DFT results

[r2SCAN0] CaFeSi2O6 (C2/c): length of lattice vector a = 9.794 Å, unit-cell edge length b = 8.990 Å, length of lattice vector c = 5.228 Å, beta = 104.71 deg; vs observed: a = 9.845, b = 9.029, c = 5.245 Å (single crystal, 298 K, single-crystal X-ray diffraction, on the paper's own axes)
[evGW0] indium trihydroxide (R-3), r2SCAN-optimized structure: computed direct band gap = 6.09 eV; vs observed: In(OH)3 (Im-3): band gap = 5.15 eV
[rVV10] 2H-tungsten(IV) selenide: E_form = -0.45 eV atom⁻¹; vs observed: formation enthalpy = -185.3 kJ/mol (298 K)
[rVV10] defect chalcopyrite zinc gallium sulfide: length of lattice vector a = 5.342 Å, length of lattice vector c = 10.497 Å; vs observed: a = 5.274, c = 10.44 Å (defect chalcopyrite, 298 K, structure assignment uncertain)
[r2SCAN+D4] nickelphosphide (trinickel phosphide): polycrystalline shear modulus G = 65.7 GPa, orientation-averaged Young's modulus = 180 GPa, ν (polycrystalline) = 0.367, C11 = 292 GPa, C12 = 197 GPa, C13 = 185 GPa
[r2SCAN0] thallium bismuth ditelluride (R-3m), r2SCAN+rVV10 optimized structure: computed E_gap = 1.33 eV
[r2SCAN+rVV10] ottemannite ditin trisulfide: volume = 23.8 A^3/atom; vs observed: volume = 23.28 Å³/atom (diffraction)
[r2SCAN+D4] La4FeSb2S10 (Pbcm): length of lattice vector a = 15.055 Å, unit-cell edge length b = 7.643 Å, length of lattice vector c = 13.296 Å; vs observed: a = 15.066, b = 7.59, c = 13.341 Å (293 K, diffraction, on the paper's own axes)
[rev-vdW-DF2] orthorhombic bixbyite manganic oxide: E_form = -1.78 eV atom⁻¹; vs observed: formation enthalpy = -958 kJ/mol (orthorhombic)
[revPBE+D3] neodymium hexaboride (Pm-3m): length of lattice vector a = 4.097 Å; vs observed: a = 4.128 Å (cubic)
[PBE0] vacancy-ordered double perovskite cesium hexaiodotellurate(IV), r2SCAN+rVV10 optimized structure: computed E_gap = 2.37 eV; vs observed: optical gap = 1.52 eV (optical)
[GGA-PBEsol] barium tin sulfide BaSnS2 (P21/c): volume = 28.1 A^3/atom; vs observed: volume = 28.57 Å³/atom (diffraction)
[RPBE] B1 lead monosulfide (remark: negative for an imaginary frequency, so the structure is unstable in this method): long-wavelength transverse optical (TO) phonon frequency = -26.7 cm-1; vs observed: zone-centre TO phonon = 70 cm⁻¹ (far-infrared spectroscopy)
[HSE06+D3] alpha-dimagnesium silicate: polycrystalline shear modulus G = 88.0 GPa, orientation-averaged Young's modulus = 218 GPa, ν (polycrystalline) = 0.239, C11 = 216 GPa, C12 = 78.2 GPa, C13 = 75.4 GPa; vs observed: shear modulus = 82 GPa (forsterite, 298 K, polycrystalline average), Young's modulus = 198 GPa (296 K, from the bulk modulus and Poisson's ratio measured by Chung), Poisson's ratio = 0.239 (orthorhombic, polycrystal, 293 K, isotropic average from single-crystal data)
[PBE+D3] Zr2InC MAX phase (P63/mmc): C33 = 236 GPa, C44 = 80.6 GPa, C66 = 99.0 GPa
[GGA-PBEsol] bismuth oxyselenide (I4/mmm): E_form = -1.03 eV atom⁻¹; vs observed: formation enthalpy = -437.7 kJ/mol (298 K, temperature dependence of measured decomposition pressure)
[HSE06 with spin-orbit coupling] gamma-Ag2WO4 (Fd-3m), on the r2SCAN structure: computed E_gap = 3.22 eV; vs observed: band gap = 3.21 eV (powder, diffuse reflectance)
[HSE] wolframite-type manganese(II) molybdate (P2/c): ion-clamped dielectric constant = 5.18
[r2SCAN+D4] Be3Mn4Si3O12S (P-43n): computed E_gap = 3.42 eV
[optB86b-vdW] tantalum(IV) chloride (C2/m): length of lattice vector a = 11.768 Å, unit-cell edge length b = 6.764 Å, length of lattice vector c = 8.201 Å, beta = 131.75 deg; vs observed: a = 11.898, b = 6.775, c = 8.145 Å (diffraction cell quoted from ICSD 402406, on the paper's own axes)
[HSEsol] lithium hydride (Fm-3m) (remark: without LO-TO splitting): top zone-centre optical mode = 628 cm-1; vs observed: highest zone-centre phonon = 590.4 cm⁻¹ (zone-centre TO phonon)
[rVV10] K2SO4 (Pnma): E_form = -1.97 eV atom⁻¹; vs observed: formation enthalpy = -1434 kJ/mol (298 K)
[LDA] strontium bismuth oxide SrBi2O6 (P-31m): computed direct band gap = 1.65 eV
[vdW-DF-cx] zinc-blende ZnTe: volume = 28.3 A^3/atom; vs observed: volume = 28.08 Å³/atom (diffraction)